First-principles data

- MgAlSbTe (space group Pca2$_{1}$): HSE06 theoretical smallest direct band-gap energy E$_{g}$,dir 2.60 eV, theoretical E$_{g}$^SOC 2.21 eV
- Cs$_{4}$Ga$_{3}$BTe$_{8}$ (space group Cc): r²SCAN+rVV10 density 4.93 g/cm^3, ΔE vs. competing phases 55 meV/atom, cohesive energy 3.17 eV atom⁻¹
- BaSiSe$_{3}$ (space group Pnma): r2SCAN net magnetization 0.0 μB/atom
- SnIrBr$_{5}$ (space group C2/m): r2SCAN density 4.87 g/cm^3, ΔE vs. competing phases 88 meV/atom, cohesive energy 2.98 eV atom⁻¹
- Li$_{2}$Ca$_{6}$Mg$_{3}$ZrS$_{12}$ (space group C2/m), (10-2)-oriented surface: r2SCAN surface energy γ 0.5 J/m^2
- Ba$_{3}$ScRhAsO$_{4}$ (space group P4/nmm): r²SCAN+rVV10 ΔH$_{f}$ -2.7 eV atom⁻¹
- rhombohedral antimony selenide (space group R-3m), H in an interstitial position ($\mathrm{H_{i}}$): the study of a defect (r²SCAN+rVV10, against HSE06's band edges) energy of formation of the defect with the Fermi energy at the gap centre, in the growth limit that favours it 1.34 eV
- W$_{2}$Co (space group P4$_{2}$/mnm): r2SCAN net magnetization 0.5 μB/atom
- Al2SiO2N2 (space group P4122), (110) surface: r2SCAN ionization potential (IP) 5.6 eV
- LaLuSi$_{2}$Se$_{6}$ (space group R3): r2SCAN modulus of rigidity 11 GPa, Young's modulus (Y) 28 GPa
- CaGeSCl (space group P-3m1): r2SCAN modulus of rigidity 12 GPa, Young's modulus (Y) 30 GPa
- Cs2Pd9Pt6Te30 (space group P-31m): r2SCAN average volume per atom 27 Å3/atom
- TiReB3 (space group Cmcm), (131) surface: PBEsol work function 4.8 eV
- LiCdZnTe$_{3}$ (space group P-3m1): r²SCAN+rVV10 ΔH$_{f}$ -0.5 eV atom⁻¹
- TaNi2Pd (space group P21/m), (001) surface: BEEF-vdW, on RPBE's structures BEEF-vdW oxygen adsorption energy E$_{ads}$ -0.98 eV, BEEF-vdW carbon adsorption energy E$_{ads}$ 3.10 eV, E$_{ads}$(C) − E$_{ads}$(O) (BEEF-vdW) 4.07 eV
- LiCa$_{6}$Mg$_{4}$ScS$_{12}$ (space group C2): r²SCAN+rVV10 average volume per atom 20 Å3/atom
- chalcopyrite BeSiAs$_{2}$, H in an interstitial position ($\mathrm{H_{i}}$): the study of a defect in HSE06 (with r²SCAN's lattice and size correction) donor ionisation energy E$_{C}$ − E$_{D}$ calculated with HSE06 0.75 eV, HSE06 defect acceptor level above the VBM 0.89 eV, HSE06 ionization energy of the deepest defect level, measured from the nearer band edge 0.75 eV, HSE06 defect formation energy of interstitial hydrogen in the +1 charge state (Fermi level at the VBM, H$_{2}$ gas reservoir) 1.30 eV
- La$_{6}$Cu$_{5}$Sb$_{8}$ (space group I-4): r2SCAN density 7.35 g/cm^3, ΔE vs. competing phases 10 meV/atom, cohesive energy 4.33 eV atom⁻¹, density of states at the Fermi energy 0.29 per eV per atom
- WNiPt (space group Pnma), (013)-oriented surface, ISPIN = 1: r2SCAN surface energy γ 2.7 J/m^2
- NaBiO3 (space group C2/m), no spin: r²SCAN+rVV10 average volume per atom 15 Å3/atom; vs experimental value: NaBiO3 (R-3): volume 14.30 Å³/atom (diffraction)
- BaSc$_{35}$As$_{25}$S$_{10}$ (space group Pmmm): r2SCAN average volume per atom 20 Å3/atom
- lead metaniobate (space group C2/c): r2SCAN average volume per atom 13 Å3/atom; vs experimental value: PbNb2O6 (R3m): volume 13.62 Å³/atom (diffraction)
- BaZrN$_{2}$ (space group P4/nmm), (001)-oriented surface: r2SCAN ionization potential (IP) 2.2 eV
- FeGeSi$_{30}$ (space group P1), (121)-oriented surface, ISPIN = 1: r2SCAN (remark: may be polar) surface energy γ 1.4 J/m^2